Calculated properties

Task: estimate the HSE06 result for double perovskite La2LiO6Ta.
Answer: computed lowest direct band-gap energy E_dir 5.672 eV

Q: What does r2SCAN give for O8PbRb2Se2 in R-3m, No. 166?
A: The computed lowest direct band-gap energy E_dir is 4.619 eV.

Q: What does r²SCANh give for Al4CaMg4N8Sr in P1, No. 1?
A: The computed lowest direct band-gap energy E_dir is 3.779 eV.

Q: What does OFR2 give for H4GeNBr3 in R3 (on the lattice of H4GeNCl3)?
A: The computed lowest direct band-gap energy E_dir is 1.775 eV.

Task: estimate the r2SCAN result for ilmenite-type MgGeO3 in R-3.
Answer: computed lowest direct band-gap energy E_dir 4.931 eV
In experiments on MgGeO3 (Pbca), the optical gap is 5.68 eV (polycrystal, 295 K, diffuse reflectance).

Task: estimate the r2SCAN result for ClGaS in R3m, No. 160.
Answer: computed lowest direct band-gap energy E_dir 3.117 eV

Q: What does r2SCAN give for AgNbO4Zn in I-4, No. 82 (+1.5% biaxial strain in the (001) plane, other dimensions held)?
A: The computed lowest direct band-gap energy E_dir is 3.007 eV.

Task: estimate the HSE06 result for an atomically thin sheet of Se8Sn3Ti.
Answer: computed lowest direct band-gap energy E_dir 1.247 eV

Q: What does HSE06 give for CdPb3Te4 in R-3m, No. 166 (+2.4% biaxial strain in the (0001) plane, other dimensions held)?
A: The computed lowest direct band-gap energy E_dir is 1.207 eV, the directionally averaged hole effective mass (harmonic mean) is 0.269 m_e, the E_strain is 11.08 meV/atom and the average in-plane stress (σ_xx + σ_yy)/2 (tensile > 0) is 2.148 GPa.

Task: estimate the HSE06 result for Cd6MgSe5Te2 in R3m, No. 160.
Answer: computed lowest direct band-gap energy E_dir 0.970 eV

Task: estimate the AM05 result for Al5As3P2 in I-4m2, No. 119 (at 1 GPa).
Answer: computed lowest direct band-gap energy E_dir 1.472 eV

Task: estimate the r²SCAN+rVV10 result for HfSe10Sn4 in P-3m1, No. 164 (-1% biaxial strain in the (0001) plane).
Answer: computed lowest direct band-gap energy E_dir 1.204 eV

Q: What does GFN1-xTB (tight binding) give for S3Se5W4 in Cm, No. 8 (+1.5% uniaxial strain along [010])?
A: The computed lowest direct band-gap energy E_dir is 1.832 eV.

Q: What does r2SCAN give for CdSeTe2Zn2 in P3m1, No. 156 (+1.5% uniaxial strain along [11-20])?
A: The computed lowest direct band-gap energy E_dir is 0.567 eV.

Q: What does B3PW91 give for Al3InP2Sb2 in Cmm2, No. 35?
A: The computed lowest direct band-gap energy E_dir is 1.498 eV.

Task: estimate the BLYP result for Al3As7Ga3In in R3m, No. 160 (-2.25% biaxial strain in the (0001) plane, other dimensions held).
Answer: computed lowest direct band-gap energy E_dir 0.589 eV